CaV2(AsO4)2F2 (C2, No. 5) | r2SCAN+U | highest magnetic moment on any atom: 1.52 μ_B | magnetic polarization J: 0.00 T | energy of the lowest non-ferromagnetic order relative to the ferromagnetic state: -4 meV per magnetic atom
Tb7NiI12 (R-3) | DFT-r2SCAN (remark: 4f moments left out; the magnetic order is undecided) | highest magnetic moment on any atom: 0.23 μ_B | magnetic polarization J: 0.00 T | energy of the lowest non-ferromagnetic order relative to the ferromagnetic state: -1 meV per magnetic atom
MnPtSeO6 (P-31c, No. 163) | r2SCAN+U | highest magnetic moment on any atom: 4.28 μ_B | magnetic polarization J: 0.00 T | energy of the lowest non-ferromagnetic order relative to the ferromagnetic state: -8 meV per magnetic atom
Ca2Ni5Cu12 (R-3m, No. 166) | DFT-r2SCAN | highest magnetic moment on any atom: 0.36 μ_B | magnetic polarization J: 0.04 T | abs((N_↑ − N_↓)/(N_↑ + N_↓)) at EF: 4 % | energy of the lowest non-ferromagnetic order relative to the ferromagnetic state: 7 meV per magnetic atom
Nd2Ga2Ge (Cmcm, No. 63) | DFT-r2SCAN (remark: 4f moments left out; the magnetic order is undecided) | highest magnetic moment on any atom: 0.15 μ_B | magnetic polarization J: 0.00 T | abs((N_↑ − N_↓)/(N_↑ + N_↓)) at EF: 0.00 % | energy of the lowest non-ferromagnetic order relative to the ferromagnetic state: 0.0 meV per magnetic atom
FeCo (R-3m, No. 166) | DFT-r2SCAN | highest magnetic moment on any atom: 2.99 μ_B | magnetic polarization J: 2.38 T | abs((N_↑ − N_↓)/(N_↑ + N_↓)) at EF: 57 % | energy of the lowest non-ferromagnetic order relative to the ferromagnetic state: 225 meV per magnetic atom; vs observed: FeCo (phase not stated): saturation magnetisation = 2.45 T (nominal 50% Co binary alloy); FeCo (ordered CsCl type, Pm-3m): ordered moment = 3.05 μB (for Fe, approximate)
BaMn2Fe4O11 (Cc, No. 9) | r2SCAN+U | highest magnetic moment on any atom: 3.95 μ_B | magnetic polarization J: 0.36 T | energy of the lowest non-ferromagnetic order relative to the ferromagnetic state: -150 meV per magnetic atom
Mn2Fe (I4/mmm, No. 139) | DFT-r2SCAN | highest magnetic moment on any atom: 3.31 μ_B | magnetic polarization J: 0.00 T | abs((N_↑ − N_↓)/(N_↑ + N_↓)) at EF: 0.00 %
MgFeP (P4/nmm, No. 129) | DFT-r2SCAN | highest magnetic moment on any atom: 2.81 μ_B | magnetic polarization J: 0.00 T | abs((N_↑ − N_↓)/(N_↑ + N_↓)) at EF: 0.00 % | energy of the lowest non-ferromagnetic order relative to the ferromagnetic state: -17 meV per magnetic atom
FePd2 (I41/amd, No. 141) | DFT-r2SCAN | highest magnetic moment on any atom: 3.42 μ_B | magnetic polarization J: 1.09 T | abs((N_↑ − N_↓)/(N_↑ + N_↓)) at EF: 61 % | energy of the lowest non-ferromagnetic order relative to the ferromagnetic state: 45 meV per magnetic atom
monoclinic wolframite-type copper tungstate | r2SCAN+U | highest magnetic moment on any atom: 0.74 μ_B | magnetic polarization J: 0.00 T | energy of the lowest non-ferromagnetic order relative to the ferromagnetic state: -9 meV per magnetic atom; vs observed: CuWO4 (triclinic cuproscheelite, P-1): ordered moment = 0.67 μB (for Cu)
Sr5Hg2 (C2/c, No. 15) | DFT-r2SCAN | highest magnetic moment on any atom: 0.18 μ_B | magnetic polarization J: 0.05 T | abs((N_↑ − N_↓)/(N_↑ + N_↓)) at EF: 3 %
BaPdO3 (Pm-3m, No. 221) | DFT-r2SCAN (remark: the magnetic order is undecided) | highest magnetic moment on any atom: 0.23 μ_B | magnetic polarization J: 0.10 T | abs((N_↑ − N_↓)/(N_↑ + N_↓)) at EF: 43 % | energy of the lowest non-ferromagnetic order relative to the ferromagnetic state: 4 meV per magnetic atom
Heusler Ni2MnIn | DFT-r2SCAN | highest magnetic moment on any atom: 3.86 μ_B | magnetic polarization J: 1.04 T | abs((N_↑ − N_↓)/(N_↑ + N_↓)) at EF: 59 % | energy of the lowest non-ferromagnetic order relative to the ferromagnetic state: 32 meV per magnetic atom; vs observed: ordered moment = 3.7 μB (for Mn, 15 K, XMCD), saturation moment per atom = 1.143 μB (low-temperature magnetization)
Ga2CrTe4 (P-3m1) | DFT-r2SCAN (remark: the magnetic order is undecided) | highest magnetic moment on any atom: 3.64 μ_B | magnetic polarization J: 0.21 T | abs((N_↑ − N_↓)/(N_↑ + N_↓)) at EF: 59 % | energy of the lowest non-ferromagnetic order relative to the ferromagnetic state: 0.0 meV per magnetic atom
Ba2CuTeO6 (I4/mmm, No. 139) | r2SCAN+U | highest magnetic moment on any atom: 0.72 μ_B | magnetic polarization J: 0.00 T | energy of the lowest non-ferromagnetic order relative to the ferromagnetic state: -22 meV per magnetic atom